Computed values

Zr₅Sb₄ (P6₃/mcm)
functional: DFT (r2SCAN)
cell volume per atom: 22.2 Å³ per atom

NaCu₃F₇ (C2/c)
functional: r2SCAN+U
cell volume per atom: 11.8 Å³ per atom
observed: volume 12.06 Å³/atom (diffraction)

Mn2CoB2 (Cmmm)
functional: DFT (r2SCAN)
cell volume per atom: 9.2 Å³ per atom

CsK₂Au₃Sb₂ (R3̄m)
functional: r2SCAN+rVV10
cell volume per atom: 31.1 Å³ per atom

MgAs₂O₆ (P3̄1m)
functional: hybrid DFT (HSE06)
cell volume per atom: 9.9 Å³ per atom

antiperovskite Ca₃GeN
functional: DFT (r2SCAN)
cell volume per atom: 22.0 Å³ per atom
observed: volume 21.53 Å³/atom (diffraction)

FeS (P4/nmm), non-spin-polarized
functional: r2SCAN+rVV10
cell volume per atom: 15.8 Å³ per atom
observed: FeS (P4/nmm): volume 16.98 Å³/atom (diffraction)

LaBi₃S₆ (P2₁/m)
functional: r2SCAN+rVV10
cell volume per atom: 26.0 Å³ per atom

BaSrYSbO₆ (F4̄3m)
functional: DFT (r2SCAN)
cell volume per atom: 14.7 Å³ per atom

NiSiO₃ (C2/c)
functional: r2SCAN+U
cell volume per atom: 10.7 Å³ per atom

YC (C2/m)
functional: optB86b-vdW
cell volume per atom: 17.8 Å³ per atom

Ge₅Te₆ (C2/m), non-spin-polarized
functional: r2SCAN+D4
cell volume per atom: 27.0 Å³ per atom

Mg₄Rh₇As₆ (Im3̄m)
functional: DFT (r2SCAN)
cell volume per atom: 15.5 Å³ per atom
observed: volume 15.43 Å³/atom (diffraction)

Cd₄Te₃Se (Pmn2₁)
functional: r2SCAN+rVV10
cell volume per atom: 33.0 Å³ per atom

Ca₃MgMnO₆ (R3̄c)
functional: r2SCAN+U
cell volume per atom: 11.5 Å³ per atom

CuAgAu₂ (P4/mmm)
functional: DFT (r2SCAN)
cell volume per atom: 15.9 Å³ per atom

LaNiCd (Cmcm)
functional: DFT (PBEsol)
cell volume per atom: 21.6 Å³ per atom

Sr₄FePtO₈ (Cmmm)
functional: hybrid DFT (HSE06)
cell volume per atom: 13.5 Å³ per atom

Cs₂PdBi₂ (Cmcm)
functional: DFT (r2SCAN)
cell volume per atom: 41.7 Å³ per atom

Ca₂TiSnSi₂O₁₀ (P1̄)
functional: r2SCAN+rVV10
cell volume per atom: 11.7 Å³ per atom

YRu₃B₂ (P6/mmm)
functional: DFT (r2SCAN)
cell volume per atom: 13.1 Å³ per atom
observed: volume 13.13 Å³/atom (diffraction)

Ca₅B₄TeO₁₄ (P4/mnc)
functional: DFT (r2SCAN)
cell volume per atom: 11.3 Å³ per atom

löllingite (FeAs₂)
functional: DFT (r2SCAN)
cell volume per atom: 15.0 Å³ per atom
observed: volume 15.19 Å³/atom (diffraction)

Th₅PSe₄ (I4/mmm)
functional: DFT (r2SCAN)
cell volume per atom: 26.0 Å³ per atom